| compound | space group | system | theory | remark | result | observed |
|---|---|---|---|---|---|---|
| Zn2TiO4 | P4_322 | Ta_Ti, 1 out of 4 | LDA | doubtful: the moment doesn't fit the electron count, so bands are partly filled on this k-mesh | theoretical widest gap near the Fermi level 2.382 eV; theoretical gap between filled and empty levels 0.000 eV | undoped Zn2TiO4 (cubic inverse spinel, Fd-3m): optical gap = 3.56 eV (direct Tauc plot, phase assigned within multiphase powder, diffuse reflectance Tauc plot) |
| zincblende ZnS | F-43m | - | HSE06 | - | theoretical widest gap near the Fermi level 3.386 eV; theoretical gap between filled and empty levels 3.386 eV | band gap = 3.6 eV (sphalerite, at Γ) |
| InGaAl4As6 | Pm | neutral In-on-Al antisite (site 2 of 4), 24-atom cell | HSE06 | - | theoretical widest gap near the Fermi level 1.847 eV; theoretical gap between filled and empty levels 1.847 eV | - |
| W2CrTeO12 | P1 | - | GW (G₀W₀@r2SCAN) | - | theoretical widest gap near the Fermi level 3.715 eV; theoretical gap between filled and empty levels 3.715 eV | - |
| Ba3Sn2O7 | P2/m | K_Ba (8-fold site), 1 out of 6 | HSE06 | doubtful: the cell isn't fully relaxed | theoretical widest gap near the Fermi level 2.579 eV; theoretical gap between filled and empty levels 0.000 eV; net spin moment of the cell 1 μB; largest spin moment on one atom 0.434 μB | - |
| Sc4N2Te3 | Pnma | P substituting for Te (4-fold site), 1 in 12 | HSE06 | - | theoretical widest gap near the Fermi level 1.583 eV; theoretical gap between filled and empty levels 0.000 eV | - |
| Sn2GeSi | I2_12_12_1 | - | HSE06 | - | theoretical widest gap near the Fermi level 0.383 eV; theoretical gap between filled and empty levels 0.383 eV | - |
| In6P5As | P-4m2 | Si_P (site 3 of 3), 1 out of 10 | LDA | - | theoretical widest gap near the Fermi level 0.354 eV; theoretical gap between filled and empty levels 0.000 eV | - |
| InAl5As6 | P-4m2 | - | HSE06 | - | theoretical widest gap near the Fermi level 2.056 eV; theoretical gap between filled and empty levels 2.056 eV | - |
| AlBN2 | P3m1 | Si substituting for B, 1 in 9 | HSE06@PBE | - | theoretical widest gap near the Fermi level 3.003 eV; theoretical gap between filled and empty levels 1.515 eV; net spin moment of the cell 1 μB; largest spin moment on one atom 0.121 μB | - |
| Ag2CdSiS4 | Pmn21 | Hf substituting for Cd, 1 in 4 | HSE06 | - | theoretical widest gap near the Fermi level 2.281 eV; theoretical gap between filled and empty levels 0.207 eV | undoped Ag2CdSiS4 (Pmn21): band gap = 2.56 eV (powder, diffuse reflectance) |
| Cd2Zn3Se2Te3 | Cm | P_Se (next to 2 Cd and 2 Zn), 1 out of 6 | HLE16 | - | theoretical widest gap near the Fermi level 1.908 eV; theoretical gap between filled and empty levels 0.000 eV | - |
| ilmenite-type ZnSiO3 | R-3 | Co_Zn, 1 out of 8 | DD-RSH-CAM | - | theoretical widest gap near the Fermi level 7.816 eV; theoretical gap between filled and empty levels 7.816 eV; net spin moment of the cell 3 μB; largest spin moment on one atom 2.814 μB | - |
| Sc5Al3N8 | R-3m | - | HSE06 | - | theoretical widest gap near the Fermi level 1.506 eV; theoretical gap between filled and empty levels 1.506 eV | - |
| chalcopyrite ZnSiAs2 | - | Pt_Zn, 1 out of 10 | DD-RSH-CAM+SOC | - | theoretical widest gap near the Fermi level 0.800 eV; theoretical gap between filled and empty levels 0.800 eV | undoped ZnSiAs2 (chalcopyrite, I-42d): band gap = 1.7 eV (298 K) |
| SnGeSi2O8 | P-4 | - | HISS | - | theoretical widest gap near the Fermi level 6.800 eV; theoretical gap between filled and empty levels 6.800 eV | - |
| LiZn2GaSe4 | I-42m | - | HSE06 | - | theoretical widest gap near the Fermi level 2.758 eV; theoretical gap between filled and empty levels 2.758 eV | - |
| Ge2Si7C | Imm2 | Sn_Ge (next to 2 C and 2 Si), with 10% tin | HISS | - | theoretical widest gap near the Fermi level 0.586 eV; theoretical gap between filled and empty levels 0.586 eV | - |
| Sn2ZnO3 | Pmmn | neutral V_O (next to 2 Sn and 2 Zn), 24-atom supercell | r2SCAN+rVV10 | - | theoretical widest gap near the Fermi level 0.450 eV; theoretical gap between filled and empty levels 0.450 eV | - |
| Sr5Sn3 | Fmmm | Si_Sn (8-fold site), 1 out of 12 | CAM-B3LYP | - | theoretical widest gap near the Fermi level 1.914 eV; theoretical gap between filled and empty levels 1.914 eV | - |
| LuCuPbSe3 | Cmcm | Zr_Lu, 1 out of 6 | PBE0 | doubtful | theoretical widest gap near the Fermi level 1.060 eV; theoretical gap between filled and empty levels 1.060 eV; net spin moment of the cell 1 μB; largest spin moment on one atom 0.423 μB | - |
| Au5BiS4 | P-1 | P_S (2-fold site), 1 out of 12 | HSE06 | - | theoretical widest gap near the Fermi level 0.595 eV; theoretical gap between filled and empty levels 0.000 eV | - |
| NaLiTe | P-62m | Bi_Te (next to 6 Li and 3 Na), with 11.1% bismuth | r2SCAN+D4 | - | theoretical widest gap near the Fermi level 2.384 eV; theoretical gap between filled and empty levels 0.000 eV | - |
| K2NaInBr4 | P2/m | Pb_Na, 1 out of 4 | DD-r2SCANH | doubtful | theoretical widest gap near the Fermi level 2.685 eV | - |
| C | Fd-3m | Cl_C, 1 out of 54 | HSE03 | - | theoretical widest gap near the Fermi level 2.235 eV; theoretical gap between filled and empty levels 0.000 eV | undoped C (diamond, Fd-3m): band gap = 5.4 eV (0 K) |
| NaAgF4 | Fmmm | Ca substituting for Na, 1 in 4 | HSE06 | doubtful: a hybrid seldom loses a moment, so this one has probably kept a false state from its start | theoretical widest gap near the Fermi level 4.358 eV; theoretical gap between filled and empty levels 0.000 eV; net spin moment of the cell 0.058 μB; largest spin moment on one atom 0.009 μB | - |
| HfS2Br2 | - | Te_S (site 2 of 2) in a sheet, 1 out of 12 | sX-LDA | - | theoretical widest gap near the Fermi level 1.954 eV; theoretical gap between filled and empty levels 1.954 eV | - |
| chalcopyrite CuAlTe2 | - | Mn_Al, 1 out of 10 | r2SCAN | doubtful: the moment doesn't fit the electron count, so bands are partly filled on this k-mesh | theoretical widest gap near the Fermi level 1.426 eV; theoretical gap between filled and empty levels 0.000 eV | undoped CuAlTe2 (I-42d): band gap = 2.06 eV |
| AlSnO3 | P-31m | Cd_Al, 1 out of 6 | DD-r2SCANH | - | theoretical widest gap near the Fermi level 3.028 eV; theoretical gap between filled and empty levels 0.000 eV; net spin moment of the cell 1 μB; largest spin moment on one atom 0.124 μB | - |
| spinel GeCu2O4 | I4_1/amd | Nb_Cu, 1 out of 8 | r2SCAN0 | doubtful | theoretical widest gap near the Fermi level 2.162 eV | - |
| cubic SrTiO3 | Pm-3m | Y_Ti, 1 out of 8 | r2SCAN+rVV10 | - | theoretical widest gap near the Fermi level 2.278 eV; theoretical gap between filled and empty levels 0.000 eV | undoped SrTiO3 (perovskite, Pm-3m): band gap = 3.25 eV (indirect) |
| RbScS2O8 | P-3 | neutral V_O (4-fold site), 36-atom supercell | r2SCAN+rVV10 | - | theoretical widest gap near the Fermi level 4.391 eV; theoretical gap between filled and empty levels 4.391 eV | - |